First-principles data

At the HSE06@PBE level, β-SnSe (Cmcm) shows a computed band gap of 0.5 eV. In the lab, SnSe (B29, Pnma) shows a band gap of 0.88 eV.
According to PBEsol+DMFT, YFeCd5 (P4/mmm) (+0.8% (110) biaxial strain) (remark: not the ground state) has a computed band gap of 0.0 eV.
According to HSE, C18H19Br2FeN6O3S2 (Cc) has a computed band gap of 1.9 eV.
According to r²SCAN, HgTe (P63/mmc) (at 2 GPa) (remark: doubtful: it relaxed to a cell whose proportions differ from the given one's by over 8%) has a computed band gap of 0.0 eV. Measurements on HgTe (F-43m) at ambient pressure find a band gap of 0 eV (a semimetal, at an unstated temperature).
According to WC, Fe3Mo (Pm-3n) (keeping the CrFe3 lattice) has a computed band gap of 0.0 eV.
At the r²SCAN level, TaCo6Ti5 (Cmmm) (on the lattice of TaCo6Al5) shows a computed band gap of 0.0 eV.
At the HSE level, In5AlP4As2 (P3m1) shows a computed band gap of 1.0 eV.
According to r²SCAN+D3(BJ), C18H12N4 (P-1) (P = 1.5 GPa) has a computed band gap of 1.5 eV.
At the HSE level, AgAlSe2 (I4/mcm) (keeping the NaAlSe2 lattice) (remark: doubtful) shows a computed band gap of 1.0 eV. Measurements on unstrained AgAlSe2 (I-42d) find a band gap of 2.7 eV (powder, diffuse reflectance).
At the MS2 level, Sr3WO6 (C2/m) (+2% (010) biaxial strain) shows a computed band gap of 3.2 eV.
At the PBEsol0 level, ferroelectric LiTaO3 (R3c) (shear strain of +3.38% between the [0001] and [11-20] directions) shows a computed band gap of 6.0 eV. Experiment gives unstrained LiTaO3 (R3c) a band gap of 4.7 eV.
At the TPSS level, Bi3Se4 (R-3m) (-1% (0001) biaxial strain) shows a computed band gap of 0.0 eV.